With GGA-PBEsol, we obtain for KCsHCl (space group No. 99) (under uniaxial strain of +1.2% in the [001] direction) an a-axis lattice constant of 4.353 Å, a lattice parameter c of 6.992 Å, a theoretical density of 2.612 g/cm^3, an average nearest-neighbor distance of 2.881 Å, a minimum distance from H to its nearest neighbors of 2.651 Å and a distance from H to its farthest first-shell neighbor of 2.651 Å.
Calculations on Nb5N6 (space group P63/mcm) with GGA-PBE yield an a-axis lattice constant of 5.225 Å, a lattice parameter c of 10.40 Å, a theoretical density of 7.408 g/cm^3 and an average nearest-neighbor distance of 2.156 Å. In the lab, Nb5N6 (P63/mcm) shows a = 5.193, c = 10.38 Å (diffraction).
With LDA, we obtain for AlTa2N3 (space group No. 187) (under an applied pressure of 4 GPa) an a-axis lattice constant of 2.874 Å, a lattice parameter c of 8.212 Å, a theoretical density of 12.19 g/cm^3, an average nearest-neighbor distance of 2.135 Å and an average distance from the Al site to its 6 nearest neighbors of 2.084 Å.
Calculations on NbPS (space group No. 71) (under uniaxial strain of +1.5% in the [100] direction) with GGA-PBEsol yield an a-axis lattice constant of 3.447 Å, a b lattice parameter of 4.677 Å, a lattice parameter c of 11.82 Å, a theoretical density of 5.435 g/cm^3, an average nearest-neighbor distance of 2.448 Å and a minimum distance from P to its nearest neighbors of 2.226 Å. In the lab, NbPS (Immm) shows a = 3.438, b = 4.725, c = 11.88 Å (diffraction, on the paper's own axes). In the lab, unstrained NbPS (Immm) shows a density of 5.29 g/cm³ (powder).
With GGA-PBEsol, we obtain for PtNi3Cu2Al4 (space group P3m1) an a-axis lattice constant of 4.004 Å, a lattice parameter c of 9.810 Å, a theoretical density of 7.388 g/cm^3, an average nearest-neighbor distance of 2.388 Å, a minimum distance from Pt to its nearest neighbors of 2.525 Å and a distance from Pt to its farthest first-shell neighbor of 2.766 Å.
Calculations on CdMgSe2 (space group No. 156) with GGA-PBE yield an a-axis lattice constant of 4.315 Å, a lattice parameter c of 7.001 Å, a theoretical density of 4.334 g/cm^3, an average nearest-neighbor distance of 2.620 Å, a minimum distance from Cd to its nearest neighbors of 2.663 Å and a distance from Cd to its farthest first-shell neighbor of 2.676 Å.
Calculations on SnCd2Pb2Te5 (space group No. 160) ((0001) plane strained biaxially by +1.5%) with r²SCAN yield an a-axis lattice constant of 4.536 Å, a lattice parameter c of 53.90 Å, a theoretical density of 7.242 g/cm^3, an average nearest-neighbor distance of 3.158 Å, a minimum distance from Pb to its nearest neighbors of 3.245 Å and a distance from Pb to its farthest first-shell neighbor of 3.257 Å.
Calculations on InAlPAs (space group R3m) with GGA-PBEsol yield an a-axis lattice constant of 4.090 Å, a lattice parameter c of 19.97 Å, a theoretical density of 4.266 g/cm^3 and an average nearest-neighbor distance of 2.431 Å.
With GGA-PBEsol, we obtain for SnGe3 (space group No. 156) ((0001) plane strained biaxially by +1.6%) an a-axis lattice constant of 4.221 Å, a lattice parameter c of 6.836 Å, a theoretical density of 5.300 g/cm^3, an average nearest-neighbor distance of 2.531 Å, a minimum distance from Sn to its nearest neighbors of 2.612 Å and a distance from Sn to its farthest first-shell neighbor of 2.658 Å.
With GGA-PBEsol, we obtain for Hg3Cd3SeTe5 (space group No. 8) (under uniaxial strain of +1% in the [100] direction) an a-axis lattice constant of 23.85 Å, a b lattice parameter of 4.549 Å, a lattice parameter c of 7.892 Å, a theoretical density of 6.828 g/cm^3, an average nearest-neighbor distance of 2.762 Å and a minimum distance from Cd to its nearest neighbors of 2.791 Å.
With GGA-PBEsol, we obtain for IrO2 (space group P42/mnm) (-4.5% uniaxial strain along [001]) an a-axis lattice constant of 4.547 Å, a lattice parameter c of 3.009 Å, a theoretical density of 11.97 g/cm^3, an average nearest-neighbor distance of 1.951 Å, a minimum distance from O to its nearest neighbors of 1.951 Å and a distance from O to its farthest first-shell neighbor of 1.965 Å. Experiment gives unstrained IrO2 (rutile, P42/mnm) a = 4.49, c = 3.14 Å. Experiment gives unstrained IrO2 (tetragonal, P42/mnm) a density of 11.66 g/cm³.
With GGA-PBEsol, we obtain for MoZrS5 (space group No. 107) (under an applied pressure of 2 GPa) an a-axis lattice constant of 6.423 Å, a lattice parameter c of 11.27 Å, a theoretical density of 2.482 g/cm^3, an average nearest-neighbor distance of 2.253 Å, a minimum distance from S to its nearest neighbors of 2.173 Å and a distance from S to its farthest first-shell neighbor of 2.409 Å.